{"formula": "NiSbS₃", "case": "isolated sheet", "xc": "HSEsol", "remark": "doubtful: a missing or small moment may come from starting with too little spin, or none", "calculated minimum direct energy gap [eV]": 1.144}
{"formula": "ordered GaSb₀.₅As₀.₅", "sg": "P4̄m2, tetragonal", "case": "(100) in-plane biaxial strain of -1.5%", "xc": "HSE06@PBE", "remark": "doubtful: the step to a band edge, which was taken from another method's bands, may not hold here", "calculated minimum direct energy gap [eV]": 0.900, "expt.": "unstrained GaSb0.5As0.5 (alloy, F-43m): band gap 0.81 eV"}
{"formula": "ordered MgZr₀.₅Ti₀.₅O₃", "sg": "P4/mmm, tetragonal", "xc": "PBE0", "calculated minimum direct energy gap [eV]": 3.243}
{"formula": "Ga₂AlP₂As", "sg": "P3m1, trigonal", "xc": "WC", "calculated minimum direct energy gap [eV]": 1.481}
{"formula": "scheelite-type NaO4I", "sg": "I41/a", "xc": "PBEsol+D3", "calculated minimum direct energy gap [eV]": 1.367}
{"formula": "antifluorite Rb2Se", "sg": "Fm-3m", "case": "at 1 GPa", "xc": "WC", "calculated minimum direct energy gap [eV]": 2.296}
{"formula": "TiSiC2", "sg": "P3m1", "case": "+3% biaxial strain in the (0001) plane", "xc": "GW (G₀W₀@PBEsol)", "calculated minimum direct energy gap [eV]": 1.946}
{"formula": "Cs₂HgF₄", "sg": "I4/mmm, tetragonal", "xc": "PBE", "calculated minimum direct energy gap [eV]": 3.628}
{"formula": "LaPb₂TaO₆", "sg": "C2/m, monoclinic", "xc": "PBEsol", "calculated minimum direct energy gap [eV]": 1.882}
{"formula": "cubic SrTiO3", "sg": "Pm-3m", "case": "+0.8% uniaxial strain along [111]", "xc": "r²SCAN", "calculated minimum direct energy gap [eV]": 2.584, "expt.": "unstrained SrTiO3 (Pm-3m): smallest direct gap 3.85 eV (spectroscopic ellipsometry at room temperature)"}
{"formula": "ordered In₀.₅Ga₀.₅P₀.₅As₀.₅", "sg": "R3m, rhombohedral", "case": "(0001) in-plane biaxial strain of -2%", "xc": "HSE06@PBE", "calculated minimum direct energy gap [eV]": 0.904}
{"formula": "wurtzite AlSb", "sg": "P6₃mc, hexagonal", "case": "(0001) in-plane biaxial strain of +1.6%", "xc": "GW (G₀W₀@PBE)", "calculated minimum direct energy gap [eV]": 1.206, "expt.": "unstrained AlSb (zincblende, F-43m): smallest direct gap 2.39 eV (0 K)"}
{"formula": "Li₈GeO₆", "sg": "R3̄, rhombohedral", "case": "using the Li₈SnO₆ cell parameters", "xc": "PBE0@PBE", "calculated minimum direct energy gap [eV]": 6.002}
{"formula": "Rh2O3(II)-type In₂O₃", "xc": "LDA", "calculated minimum direct energy gap [eV]": 1.071, "expt.": "In2O3 (Ia-3): band gap 2.6 eV"}
{"formula": "In2Ge2O7", "sg": "Fd-3m", "case": "+1% biaxial strain in the (001) plane", "xc": "LDA", "calculated minimum direct energy gap [eV]": 1.436, "expt.": "unstrained In2Ge2O7 (C2/m): band gap 4.43 eV"}
{"formula": "β-Sn3N4", "sg": "P63/m", "xc": "HSEsol", "calculated minimum direct energy gap [eV]": 1.307, "expt.": "Sn3N4 (γ, spinel, Fd-3m): band gap 1.6 eV (direct, approximate)"}
{"formula": "Sn₃S₄Se₂", "sg": "P3̄m1, trigonal", "case": "+1.5% biaxial strain in (0001), no Poisson relaxation", "xc": "B3LYP", "calculated minimum direct energy gap [eV]": 2.164}
{"formula": "NaBH4", "sg": "Cmcm", "xc": "HSE06@PBE", "calculated minimum direct energy gap [eV]": 7.849}
{"formula": "Ta₃N₅", "sg": "Imm2, orthorhombic", "case": "(001) in-plane biaxial strain of +3%", "xc": "HSE06@PBE", "calculated minimum direct energy gap [eV]": 2.529}
{"formula": "ordered Sn₀.₅Ge₀.₂₅Si₀.₂₅O₂", "sg": "P2/m, monoclinic", "case": "(001) in-plane biaxial strain of +0.75%", "xc": "PBE", "calculated minimum direct energy gap [eV]": 1.085}
{"formula": "Ba₂YPaO₆", "sg": "Fm3̄m, cubic", "case": "at a pressure of 10 GPa", "xc": "r²SCAN", "calculated minimum direct energy gap [eV]": 4.007}
{"formula": "SnSi₂O₆", "sg": "C2, monoclinic", "case": "at a pressure of 9 GPa", "xc": "PBE0", "calculated minimum direct energy gap [eV]": 6.047}
{"formula": "AgTaO₃", "sg": "R3̄c, rhombohedral", "case": "ε_[0001] = +1.5%, uniaxial", "xc": "revTPSS", "calculated minimum direct energy gap [eV]": 1.846}
{"formula": "NaMgSb", "sg": "P4/nmm, tetragonal", "case": "(001) in-plane biaxial strain of -2.4%", "xc": "PBE+D2", "calculated minimum direct energy gap [eV]": 1.150}